Calculated properties

r2SCAN+D3(BJ) gives cyclododecasulfur (sulfur) an a of 4.628 Å, a lattice parameter b of 9.111 Å, a length of lattice vector c of 14.53 Å, a crystal density of 2.085 g/cm³, a mean nearest-neighbor separation of 2.049 Å and a min. S–1NN distance of 2.048 Å. Experiment gives S (Pnnm) a = 4.725, b = 9.104, c = 14.532 Å (diffraction, on the paper's own axes) and a density of 2.04 g/cm³ (cyclododecasulfur (S12), orthorhombic, single crystal).
optPBE-vdW gives KCO2H (space group Cmcm) (-1% biaxial strain in the (100) plane) (remark: doubtful) a mh* (harmonic average over directions) of 3.335 m₀.
HISS+SOC gives monoclinic Hf2WAl2Ga (space group C2/m) a density of states within about 0.2 eV of the Fermi energy of 0.417 states/eV per atom.
PBEsol predicts that rhombohedral Pb2Mg3S4Se (space group R3m) has a calculated direct gap Eg,dir of 1.226 eV.
r²SCAN gives tetragonal Sc4Ga2O (space group I4/mmm) (remark: doubtful: the average over energy may be far from the value at the Fermi level itself, and can even change the other way) a density of states within about 0.2 eV of the Fermi energy of 0.409 states/eV per atom.
PET-OMat-S (machine-learned potential) gives trigonal Ru2NiCu5 (space group P3m1) a formation energy from the elements of 0.15 eV/atom.
HSE06 predicts that orthorhombic TiSnTe4 (space group Cmc21) (fixed HfSnTe4 cell) has a calculated band gap of 0.69 eV.
PET-OMat-S (machine-learned potential) predicts that L12 Fe3Pt (space group Pm-3m) has a V/N of 13.1 Å³/atom. In experiments on Fe3Pt (Pm-3m), the volume is 14.49 Å³/atom (diffraction).